Formula, Symmetry, Functional, E_f [eV atom⁻¹], measured
Be8Mg3PbTe12, P1, HSEsol, -0.5, -
Os2Re6HfScHo2, P3m1, PBEsol, -0.3, -
NbTiO4, P2_1/c, r²SCAN, -3.1, -
RaHfTe3, Pnma, r2SCAN+rVV10, -1.3, -
Zr3N4, I4_132, r²SCAN, -1.7, -
Zr2TaC3, Immm, r²SCAN, -0.9, -
ThPdS3, Pnma, r2SCAN+rVV10, -1.6, -
PdSrS2, I4_1/amd, r2SCAN+rVV10, -1.4, -
PbBaO3, R-3c, r²SCAN, -1.9, -
Ba24Mo7SeO48, P-1, r2SCANh, -2.7, -
PbZn16Ge15Sb31I, P1, HSEsol, 0.0, -
CoNiLi2O4, P2/m, r2SCAN+U, -1.6, -
In, Pm-3n, r2SCAN+rVV10, 0.0, -
HfPbO3, Pnma, r²SCAN, -2.8, -
V2Mn3O8, P4_332, r2SCAN+U, -2.3, -
Nb5HfC6, C2/m, r²SCAN, -0.7, -
CuBS2, Pmc21, r²SCAN, -0.4, -
SnScBiO6, P4_2nm, r2SCAN+rVV10, -2.1, -
Sn9Ta7Ti11C12, Cm, r²SCAN, -0.7, -
Ag4AuRu3S8O32, C2/m, r²SCAN, -1.1, -
Ca3Al2F12, Ia-3d, r2SCAN+rVV10, -4.0, -
Ta3Cu6La3Ba6O25, Cmmm, r²SCAN, -2.6, -
NiGa2, Pmm2, r²SCAN, -0.3, -
Hf, I-43d, PBEsol, 0.1, -
NaBC7, Pm, r²SCAN, -0.1, -
Ag2Se, P2_1/c, r²SCAN, -0.1, "Ag2Se (P212121): formation enthalpy -0.148 eV per atom (at 298 K, by solid-state galvanic cell measurements)"
CaTl3, Pm-3m, PBEsol, -0.3, -
BiSe2, P-3m1, rev-vdW-DF2, -0.2, -
GdNaI4, P2/c, r²SCAN, -1.6, -
InHgKRb2TeS3, P2_1/c, r²SCAN, -1.0, -
Ir2Ba3O9, P6_3/mmc, r²SCAN, -1.9, -
Ca3SbO, Pm-3m, r2SCAN+rVV10, -1.8, -